[rSCAN] CaLiP (No. 194): computed smallest direct gap = 1.948 eV
[DFT-PBEsol] Zn4InGaO7 (No. 194), under biaxial strain of +2.4% in the (0001) plane (remark: without LO-TO splitting): highest zone-center phonon = 608 cm⁻¹
[vdW-DF-cx] cesium dichlorobromide (No. 166): elastic Debye temperature = 148.1 K
[DD-r2SCANH] ordered Zn2AsI0.5Br0.5 (No. 82), under biaxial strain of +1.6% in the (100) plane: computed smallest direct gap = 2.504 eV
[PET-OMat-S (machine-learned potential)] ZnTi2Mo (P4/mmm): volume = 15.9 Å³ per atom
[DFT-PBEsol] Co2HfSi2 (No. 139), under biaxial strain of +3% in the (100) plane: volume = 13.4 Å³ per atom
[WC] Mn3Si (Fm-3m) (remark: doubtful): magnetic moment = 0.29 μB per atom
[DFT (r2SCAN)] tricalcium tungstate (No. 12), uniaxial strain ∥ [100]: +3% (remark: without LO-TO splitting): highest zone-center phonon = 816 cm⁻¹; vs measured: unstrained Ca3WO6 (P21/c): highest zone-centre phonon 811 cm⁻¹ (powder, Raman)
[DFT-PBEsol] Nb3Cu2 (No. 139): bulk modulus = 177 GPa
[DFT-PBEsol] CaYRh4 (No. 216): volume = 17.2 Å³ per atom
[vdW-DF2] Ba2Ca2P2O (I4/mmm): computed band gap = 0.79 eV
[PET-OMAD-S (machine-learned potential)] ZrSi2C3 (I-4m2): volume = 12.2 Å³ per atom
[DFT-PBEsol] Ta3W5 (No. 65): volume = 16.3 Å³ per atom
[HSE12] Pt2Si (I4/mmm), +1.2% biaxial strain in the (100) plane: density of states within about 0.2 eV of the Fermi level = 0.190 states/eV per atom, mean Fermi velocity = 13.60 10⁵ m/s, energy relative to the unstrained cell = 4.401 meV/atom, mean in-plane stress, positive in tension = 3.318 GPa
[MS-PBEl] TiTaAl4 (Amm2): volume = 16.0 Å³ per atom
[r2SCAN+D3(BJ)-ATM+SOC] AcScF6 (No. 166), under 8 GPa pressure: volume = 12.7 Å³ per atom